PBEsol gives CdTiO3 (cadmium titanate) in R32 a volume of 11.8 Å³/atom. As measured, CdTiO3 (Pna21) has a volume of 11.03 Å³/atom (diffraction).

LDA predicts that Pt7Au in Fm-3m has a volume of 15.0 Å³/atom.

SevenNet-l3i5 (machine-learned potential) predicts that Sn2ZrTiO6 in P4mm has a volume of 14.4 Å³/atom.

PBE predicts that SnHfO4 in I4_1/amd has a volume of 13.2 Å³/atom.

r2SCAN gives α-PbF2 in Pnma a volume of 15.9 Å³/atom. As measured, PbF2 (Pnma) has a volume of 16.01 Å³/atom (diffraction).

SevenNet-0+D3(BJ) (machine-learned potential) predicts that Sn2Hf4SiGeO16 in Pmmm has a volume of 11.5 Å³/atom.

PBEsol gives NbTiO4 in Pc a volume of 11.1 Å³/atom.

PET-MAD-S 1.6 (machine-learned potential) gives Mo in Im-3m a volume of 15.8 Å³/atom. Experiment gives it a volume of 15.59 Å³/atom (diffraction).

r²SCAN+rVV10 gives molybdomenite (lead selenite) a volume of 15.5 Å³/atom. Experiment gives it a volume of 16.00 Å³/atom (diffraction).

PET-MAD-S 1.6 (machine-learned potential) predicts that Rb3KF2Cl2 in Pm has a volume of 30.6 Å³/atom.

RPBE gives Sn2GeSi in R3m a volume of 30.2 Å³/atom.

PBEsol predicts that NbTiGe2 in Cmmm has a volume of 16.0 Å³/atom.

rigid-ion Morse (force field) predicts that ScAlO3 (scandium aluminate) in R3c has a volume of 10.0 Å³/atom. Measurements on ScAlO3 (Pnma) find a volume of 9.30 Å³/atom (293 K, diffraction).

PBE+D3(BJ) gives BiYTe3 in R3m a volume of 33.2 Å³/atom.

PBEsol gives Pd3Rb2Se4 in Fddd a volume of 26.3 Å³/atom.

PBEsol+D3 gives orthorhombic indium monosulfide a volume of 22.5 Å³/atom. Experimentally, InS (Pnnm) has a volume of 23.29 Å³/atom (diffraction).